First-principles data

| Formula | Space group | Case | Method | Volume [Å³/atom] | lab value |
|---|---|---|---|---|---|
| rhombohedral K$_3$TlPb$_4$O$_6$ | #146 | - | DFT (r2SCAN) | 21.9 | - |
| hexagonal ordered Zr$_{0.5}$Ti$_{0.5}$Cl$_2$ | #187 | - | r2SCAN+D4 | 21.0 | - |
| orthorhombic MgNb$_2$O$_3$N$_2$ | #63 | - | DFT (r2SCAN) | 12.5 | - |
| rhombohedral NaTaSi$_2$P$_4$ | #160 | - | r2SCAN+rVV10 | 18.6 | - |
| orthorhombic Na$_2$PoTe | #63 | - | r2SCAN+rVV10 | 33.3 | - |
| orthorhombic PdBr$_2$F | #71 | - | optB86b-vdW | 21.7 | - |
| tetragonal CaGaCH | #129 | - | DFT (r2SCAN) | 13.1 | - |
| monoclinic ordered Ta$_{0.5}$Nb$_{0.5}$O$_2$Cl | #11 | nonmagnetic calculation | r2SCAN+rVV10 | 18.1 | - |
| tetragonal NbMo$_2$Be | #131 | - | r2SCAN+rVV10 | 14.6 | - |
| monoclinic CsAg$_3$Se$_2$ | #12 | - | r2SCAN+rVV10 | 25.6 | volume 26.02 Å³/atom (diffraction) |
| trigonal TiTa$_2$ | #164 | - | DFT (r2SCAN) | 17.7 | - |
| orthorhombic ZrSnO$_4$ | #29 | - | DFT (r2SCAN) | 12.2 | - |
| cubic K$_3$Sc$_2$V$_3$O$_{12}$ | #198 | - | DFT (r2SCAN) | 15.8 | - |
| tetragonal RuGaAl | #129 | - | r2SCAN+rVV10 | 13.7 | - |
| Hg3Br2 | C2/m | - | r2SCAN+D4 | 30.5 | - |
| orthorhombic KNb$_3$O$_8$ | #63 | - | DFT (r2SCAN) | 15.1 | volume 14.91 Å³/atom (diffraction) |
| hexagonal YCuPb | #186 | - | DFT (r2SCAN) | 22.4 | - |
| rhombohedral ZnFeInO$_4$ | #160 | - | DFT (r2SCAN) | 11.8 | - |
| rhombohedral Ni$_3$CdZn$_2$ | #160 | - | DFT (r2SCAN) | 13.1 | - |
| CdI2-type Zn(OH)$_2$ | - | - | DFT (r2SCAN) | 8.1 | Zn(OH)2 (P212121): volume 10.65 Å³/atom (5 K, diffraction) |
| monoclinic Zn$_2$Ti$_3$O$_8$ | #12 | - | DFT (r2SCAN) | 11.1 | - |
| KBeH3 | Pm-3m | - | DFT (r2SCAN) | 9.3 | KBeH3 (P21/c): volume 16.82 Å³/atom (diffraction) |
| trigonal YMgCBr | #164 | - | HSE06+D3 | 18.9 | - |
| orthorhombic Rb$_2$(NO$_2$)Br | #38 | - | r2SCAN+rVV10 | 22.9 | - |